Calculated properties

r2SCAN gives the (100) facet of YPd2Zn4 intermetallic [P4_2/mnm] (11.0 Å film) an average nearest-neighbour interatomic distance of 2.583 angstrom, a slab thickness between the outermost nuclei of 10.29 angstrom and a shortest interatomic distance d_min of 2.450 angstrom. r2SCAN predicts that Mg4Sn3 intermetallic [Immm] has a lattice constant a of 3.296 angstrom, a b lattice parameter of 4.332 angstrom, a length of lattice vector c of 22.80 angstrom, a calculated density of 4.625 g cm⁻³, an average nearest-neighbour interatomic distance of 3.125 angstrom and a shortest interatomic distance d_min of 3.082 angstrom. AM05 gives Fe1 La1 O6 Sn1 Sr1 [Pc] (remark: not the ground state) a computed maximum bandgap in the neighbourhood of the Fermi energy of 0.389 eV and a computed E_gap (HOMO-LUMO) of 0.389 eV. MACE-MPA-0 (machine-learned potential) gives a neutral Sb antisite on the Zr site (Sb_{Zr}) (5-fold site) in zirconium antimonide Zr5Sb3 [P6_3/mcm] (48-atom cell, Sb-rich) a formation enthalpy of -0.49 eV. r2SCAN predicts that Na substituting for Zr (site 1 of 2) in Hf3Zr4TaN8 [R-3m] (1 in 8) has a substitutional energy of 1.05 eV. r²SCAN+SOC predicts that L12 Ni3Sn [Pm-3m] has a density of states within about 0.4 eV of the Fermi energy of 0.775 states/eV per atom. PET-OMat-S (machine-learned potential) predicts that the (11-20) facet of barium aluminum tin hydride BaAlSnH [P3m1] (4.6 Å film) has a surface formation energy of 0.66 J m-2. BEEF-vdW predicts that Nb2Co7 [C2/m] (remark: doubtful: it includes the strain energy of another functional's geometry) has an E_form of -0.06 eV atom⁻¹. PBEsol gives Nb7Ir6 intermetallic [R-3m] a lowest optical phonon frequency at Γ (imaginary shown as negative) of 12.82 cm-1. optPBE-vdW predicts that BaPdSe2 [Cmcm] has a bulk modulus B_0 of 37 GPa. r2SCAN gives a neutral Cd-site vacancy (V_{Cd}) (site 1 of 3) in Cd5 S3 Se3 Zn1 [R3] (24-atom cell) (remark: doubtful: the moment doesn't fit the electron count, so bands are partly filled on this k-mesh) a total spin magnetic moment of the cell of 1.426 μ_B and a maximum spin magnetic moment on a single atom of 0.279 μ_B. r²SCAN+D3(BJ) gives the gallium sulfide Ga2S5 [C2/m] a G_VRH of 17.96 GPa and a Hill-averaged Young's modulus of 43.47 GPa. HSE06 predicts that a thin (010)-oriented layer of barium strontium iron oxide BaSr2FeO5 (about 12 Å thick (on the ordered crystal's own axes), with Se for the outermost O) has a magnetic moment of 0.55 μB per atom. PBEsol predicts that the (110) facet of Pd5Zn4Al intermetallic [P4/mmm] (6.6 Å film) has a surface formation energy of 1.36 J m-2. TASK gives Sn substituting for Ni in Ni2SiO4 [Fd-3m] (1 in 8) a total spin magnetic moment of the cell of 13.97 μ_B and a maximum spin magnetic moment on a single atom of 1.695 μ_B. PBEsol predicts that the (110) facet of LaSc5Zn4 intermetallic [P4/mmm] (9.4 Å film) has a WF of 3.62 eV. r2SCAN gives Nb substituting for Mo in Rb2MoO2S2 [C2/c] (1 in 4) a substitutional energy of -0.17 eV. HSE06 predicts that Y6Ga2Se9S3 [P1] has an energy of mixing ΔE_mix (reference states: Y3GaS6 and Y3GaSe6, both in space group Cmc21) of 3.439 meV/atom. HSE06 predicts that a free-standing 2D crystal of Ga3 In1 S1 Se3 has an electron affinity χ of 3.78 eV. PBEsol gives the hafnium niobium antimonide HfNb2Sb [Cmcm] a density of states within about 0.4 eV of the Fermi energy of 0.718 states/eV per atom, a G_VRH of 44.66 GPa, a Hill-averaged Young's modulus of 122.2 GPa and a Hill-averaged Poisson ratio of 0.367. HSE12s predicts that WSSe [Pmma] has a computed direct gap E_g,dir of 1.748 eV and a directional harmonic mean hole mass ⟨1/m_h*⟩⁻¹ of 0.682 m0. In experiments on WSSe (alloy, P63/mmc), the optical gap is 1.77 eV (1 layer, micro-photoluminescence peak). LAK gives a neutral Al-site vacancy (V_{Al}) (site 3 of 3) in CuAl5 intermetallic [P-6m2] (24-atom cell, Cu-rich) (remark: doubtful: it includes the strain energy of another functional's geometry) a formation enthalpy of 0.68 eV. r2SCAN gives F6 H1 Pd1 [C2/m] a density of states within about 0.4 eV of the Fermi energy of 0.656 states/eV per atom. PET-MAD-S 1.6 (machine-learned potential) gives the calcium indium antimonide Ca4InSb [P4/mmm] a stiffness matrix element C44 of 16.73 GPa, a Hill-averaged Poisson ratio of 0.261, a speed of sound (longitudinal, polycrystalline) of 4.281 km s⁻¹, a S-wave velocity of the polycrystalline material of 2.434 km s⁻¹ and a Debye temperature from elastic constants of 244.6 K. r2SCAN gives a Ni dopant on a Pt site (Ni_{Pt}) (site 2 of 3) in FePt5 intermetallic [C2/m] (1 in 40) (remark: doubtful) a density of states within about 0.4 eV of the Fermi energy of 0.864 states/eV per atom, a spin polarization near E_F of -2.83 %, a total spin magnetic moment of the cell of 1.516 μ_B and a maximum spin magnetic moment on a single atom of 3.504 μ_B. N12 gives Al2 As1 Ga1 Sb2 [Cm] (remark: doubtful) an ε(0) of 14.0. PBEsol predicts that a neutral Ba-site vacancy (V_{Ba}) in barium yttrium hafnium oxide Ba2YHfO6 [Fm-3m] (40-atom cell) has a density of states within about 0.4 eV of the Fermi energy of 0.914 states/eV per atom. r2SCAN predicts that Co4PtAl5 intermetallic [P4/mmm] (remark: without LO-TO splitting) has a maximum zone-center phonon frequency (no LO-TO splitting) of 423 cm-1. HSE06 predicts that the (010) facet of barium calcium uranium oxide Ba2CaUO6 [P2_1/c] (12.2 Å film) has an ionization potential (IP) of 5.58 eV. HSE06 predicts that the (10-11) facet of tungsten dinitride (WN2) [P6_422] (15.8 Å film) has a computed band gap of 0.93 eV. PBEsol gives SrTe2 [I4/mcm] (remark: doubtful: the gap is so narrow that the bands may be crossed or inverted) a computed band gap of 0.09 eV. HISS predicts that BaCoP2O7 [P-1] has a computed maximum bandgap in the neighbourhood of the Fermi energy of 6.419 eV, a computed E_gap (HOMO-LUMO) of 6.419 eV and a maximum spin magnetic moment on a single atom of 2.695 μ_B.